Calculations on orthorhombic Cd$_{3}$S$_{2}$Se (Immm) with DFT (LDA) yield a mean atomic volume of 20 Å3/atom.

With hybrid DFT (HSE06), we obtain for trigonal MgCd$_{3}$Hg$_{2}$Te$_{6}$ (P3m1) (+2.4% strain applied along the [1-100] axis) a computed direct gap E$_{g}$,dir of 0.789 eV.

With GFN1-xTB (tight binding), we obtain for orthorhombic Al$_{5}$NP$_{3}$As (Imm2) a bulk modulus of 72 GPa.

With DFT (r2SCAN), we obtain for 2H delafossite silver aluminate a mean atomic volume of 11 Å3/atom. When it is measured, the volume is 11.09 Å³/atom (diffraction).

Calculations on In4N2PAs (I-4) (+3% biaxial strain in the (001) plane) with vdW-DF2 yield a wavenumber of the lowest-lying optical phonon at the Brillouin zone centre (negative if imaginary) of 68.79 cm-1.

Calculations on Cs2PdH2 (I4/mmm) with TM (remark: doubtful) yield a hole effective mass m$_{h}$* harmonically averaged over directions of 3.084 mₑ.

With B1WC, we obtain for CsZnInBr2Cl4 (C2) (remark: doubtful: it includes the strain energy of another functional's geometry) a mixing enthalpy with respect to P312 CsZnInCl$_{6}$ and P312 CsZnInBr$_{6}$ of -0.366 meV/atom.

With MACE-MPA-0 (machine-learned potential), we obtain for Hf$_{2}$SnN MAX phase an elastic stiffness coefficient c$_{44}$ of 90.34 GPa, a Poisson's ratio (Hill) of 0.305, a longitudinal sound speed in the polycrystalline material of 4.522 km/s, a transverse elastic wave velocity in the polycrystal of 2.395 km/s and a θ$_{D}$ from the mean sound velocity of 311.3 K.

With MACE-MPA-0 (machine-learned potential), we obtain for monoclinic Ba$_{3}$Mg$_{3}$Pd$_{3}$ZnCd$_{2}$ (Cm) a modulus of rigidity (Hill average) of 15.34 GPa, a Young's modulus E in the Hill approximation of 39.53 GPa, a highest zone-center phonon frequency of the computed cell of 247.7 cm-1, a mixing enthalpy with respect to R3m BaMgPdZn and R3m BaMgPdCd of 1.275 meV/atom, a Poisson's ratio (Hill) of 0.289 and a longitudinal sound speed in the polycrystalline material of 3.118 km/s.

With hybrid DFT (HSE06), we obtain for monoclinic Zr$_{2}$TiO (C2/c) an E$_{form}$ of -1.4 eV per atom.

Calculations on TiB3N4 (Pm) with hybrid DFT (HSE06) yield a wavenumber of the lowest-lying optical phonon at the Brillouin zone centre (negative if imaginary) of 202.4 cm-1.

With vdW-DF3-opt2, we obtain for orthorhombic HfIn$_{5}$ (Cmmm) a mean atomic volume of 24 Å3/atom.

With PBEsol+D3(BJ), we obtain for orthorhombic RbKBr$_{2}$F$_{2}$ (Cmcm) (biaxially strained by +1.5% in the (100) plane) an E$_{strain}$ of 2.291 meV/atom and a mean biaxial stress (tension positive) of 1.002 GPa.

With optB88-vdW, we obtain for HgMnPd (P4/nmm) (remark: not the ground state) a magnetic moment per atom of 1.0 μB per atom.

With N12, we obtain for tetragonal RuPtAl$_{2}$ (P4/mmm) an E$_{form}$ of -0.9 eV per atom.

Calculations on trigonal AuCuCoSn (P3m1) with DFT-PBEsol yield a ρ(300 K) of 26 uOhm cm.

With DFT-PBEsol, we obtain for tetragonal Mg$_{3}$GeTe$_{4}$ (I-42m) a bulk modulus of 35 GPa.

With DFT-PBEsol, we obtain for cubic Mg$_{3}$Te$_{2}$Cl$_{2}$ (I2$_{1}$3) an ε$_{s}$ of 15.

With r2SCAN+rVV10, we obtain for Ti4TaAg3 (P4/mmm) an E$_{form}$ of 0.1 eV per atom.

Calculations on tetragonal Rh$_{3}$P$_{2}$ (P-4m2) with DFT-PBEsol yield a mean atomic volume of 14 Å3/atom.

With r2SCAN+SOC, we obtain for rhombohedral cesium (R-3m) an average DOS within approximately ±0.2 eV of the Fermi level of 1.167 states/eV per atom, a Fermi-surface average of v$_{F}$ of 6.207 10⁵ m/s, an unscreened plasma energy averaged over polarisation directions of 3.146 eV, a basal-plane Drude plasma energy ħω_p of 3.145 eV, a c-axis Drude plasma frequency of 3.149 eV and a direction-averaged ρλ of 31.52 10⁻¹⁶ Ω m².

With PET-OMAD-S (machine-learned potential), we obtain for monoclinic ZrTiWSi$_{6}$ (P2) an E$_{form}$ of -0.6 eV per atom.

Calculations on bcc tantalum (+2% [001] uniaxial strain, lateral dimensions fixed) with BEEF-vdW yield a computed band gap of 0.0 eV. As measured, unstrained Ta (Im-3m) has a band gap of 0 eV (a metal, no gap).

Calculations on triclinic SnGe$_{2}$S$_{5}$Te (P1) (using the Hf$_{2}$SnS$_{5}$Te cell parameters) with SOGGA yield a computed band gap of 0.2 eV.